First-principles data

r2SCAN run on Ag2Bi3 [P-3m1, #164] finished: volume = 28 Å³ per atom
PBEsol run on In2AlN3 [R3, #146] finished: volume = 14 Å³ per atom
PBEsol run on CsSb2 [Fd-3m, #227] finished: volume = 34 Å³ per atom
r2SCAN run on Ti5Te4 [I4/m] finished: volume = 22 Å³ per atom [lab value: volume 21.65 Å³/atom (diffraction)]
PET-OMat-S (machine-learned potential) run on L12 LuGa3 finished: volume = 19 Å³ per atom [lab value: volume 18.11 Å³/atom (diffraction)]
BLYP run on WMoN2 [P-6m2, #187], -2% biaxial strain in the (0001) plane finished: volume = 10 Å³ per atom
PET-OMAD-S (machine-learned potential) run on In3AlN4 [Pm], +1.5% biaxial strain in the (001) plane finished: volume = 14 Å³ per atom
MACE-MPA-0 (machine-learned potential) run on Al2NAs [Pmn21, #31] (remark: doubtful: it relaxed to a cell whose proportions differ from the given one's by over 8%) finished: volume = 16 Å³ per atom
LDA run on Zn2GaAl3O8 [Cm, #8] finished: volume = 10 Å³ per atom
PBEsol run on W2Rh2C [R-3m, #166], -1.5% biaxial strain in the (0001) plane finished: volume = 13 Å³ per atom
PET-OMat-S (machine-learned potential) run on Ta2MoIn [Fm-3m, #225] finished: volume = 18 Å³ per atom
PBE run on rocksalt cadmium oxide finished: volume = 14 Å³ per atom [lab value: volume 12.95 Å³/atom (diffraction)]